| Crystal | Space group | Case | expt. | Theory | Remark | Result |
|---|---|---|---|---|---|---|
| In2AlAsSb2 | F222 | -3% biaxial strain in the (001) plane | - | TPSS | doubtful | elastic strain energy 16.07 meV/atom |
| TiSSe | - | sheet, on the lattice of SnSSe | - | PBE | doubtful | ionization potential (IP) 5.79 eV |
| MoO₆W | P4mm | -0.8% biaxial strain in the (001) plane | - | SevenNet-0 (machine-learned potential) | - | lowest zone-center optical phonon frequency (negative if imaginary) -82.90 cm^-1 |
| MgHgS10 | C2/m | - | - | LDA | - | theoretical bandgap 0.18 eV |
| As₂Ge₂Te₅ | P3̄m1 | +0.8% biaxial strain in the (0001) plane | - | rev-vdW-DF2 | - | elastic strain energy 0.897 meV/atom; avg. in-plane stress (+ = tension) 0.667 GPa |
| orthorhombic CrO₃Y | - | - | - | PBEsol | not the ground state | theoretical bandgap 1.10 eV |
| rutile O₂V | - | - | formation enthalpy -713 kJ/mol (tetragonal) | r2SCAN | doubtful: it includes the strain energy of another functional's geometry | formation energy from the elements -2.66 eV per atom |
| MgO₂Sn | P4mm | - | - | HSE06@PBE | - | theoretical smallest valence-to-conduction band gap at the same k-point 2.943 eV |
| antifluorite ORb₂ | Fm3̄m | - | - | PBE | - | incompressibility 23 GPa |
| Nb₂O₅Rb | Cmmm | - | - | SevenNet-0 (machine-learned potential) | - | atomic volume 13.4 Å³ per atom |
| C₂SiTi | P6₃mc | -3% biaxial strain in the (0001) plane | - | r2SCAN | - | CBM effective mass 0.40 m₀ |
| cubic Na₃S₄Sb | - | at 2 GPa | Na3S4Sb (P-421c) at ambient pressure: volume 23.39 Å³/atom (diffraction) | r2SCAN | - | atomic volume 21.4 Å³ per atom |
| N₄Nb₂TaZr | Pmm2 | -1.2% biaxial strain in the (001) plane | - | PBEsol | - | maximum first-shell Ta–neighbour separation r_max 2.191 Å; strain along the (001) plane normal 0.797 % |
| GeSSeSn | - | 2D sheet, -1% uniaxial strain along a shortest lattice vector | - | PBEsol | - | conduction band minimum below the vacuum level 3.87 eV |
| Fe4Ni | Fmmm | -1.5% biaxial strain in the (001) plane | - | LDA | - | density of states within about 0.2 eV of the Fermi energy 1.138 states/eV per atom; spin polarization ratio near the Fermi energy 9.67 %; largest single-site spin moment (m_max) 1.991 μB; elastic strain energy 7.088 meV/atom; avg. in-plane stress (+ = tension) -7.390 GPa |
| AgLaO₃ | P6₃cm | - | - | r2SCAN+rVV10 | - | atomic volume 15.2 Å³ per atom |
| Hg₂Mg₂S₃Se | P3m1 | - | - | GW (G0W0@PBE) | - | theoretical bandgap 1.06 eV |
| WMo | R-3m | - | - | MS2 | doubtful: it includes the strain energy of another functional's geometry | formation energy from the elements 0.42 eV per atom |
| Ge₄Si₃Sn | P3m1 | +1% biaxial strain in the (11-20) plane, other dimensions held | - | GFN1-xTB (tight binding) | - | density of states within about 0.2 eV of the Fermi energy 0.052 states/eV per atom; elastic strain energy 2.341 meV/atom; avg. in-plane stress (+ = tension) 1.544 GPa |
| paraelectric hexagonal GaO₃Y | - | - | - | PBEsol | - | CBM effective mass 0.34 m₀ |
| Hf₂O₈SiSn | I4̄m2 | +3% biaxial strain in the (100) plane | - | PBEsol | - | theoretical smallest valence-to-conduction band gap at the same k-point 2.997 eV |
| ZnC2Se2 | Pc | at 2 GPa | - | LDA | - | atomic volume 14.4 Å³ per atom |
| ZrW5N6 | C2/m | - | - | PBE | - | theoretical bandgap 0.00 eV |
| ZrRuPBr | Pmm2 | - | - | PBE | - | Fermi-surface average of vF 4.806 10⁵ m/s |